Calculated properties

Calculations on Sr2CuF6 in #64 (+0.5% uniaxial strain along [100]) with GGA-PBEsol yield a volume of 14.8 Å³/atom. Experimentally, unstrained Sr2CuF6 (Cmce) has a volume of 14.88 Å³/atom (diffraction).

Calculations on BaSrMnSbO6 in F-43m with SevenNet-0 (machine-learned potential) yield a volume of 13.5 Å³/atom.

Calculations on Ca4Zn2N2AsP in Pm with r²SCAN yield a volume of 19.2 Å³/atom.

Calculations on Ba3In2O6 in #139 with SCAN yield a volume of 17.3 Å³/atom. As measured, it has a volume of 17.33 Å³/atom (diffraction).